Formula & Space group & measured & Method & Computed largest Eg near the Fermi energy [eV] & Computed HOMO-LUMO gap [eV] \\
\hline
delafossite AgRhO2 & R-3m & band gap = 1.7 eV (powder, diffuse reflectance) & r2SCAN0 & 3.147 & 3.147 \\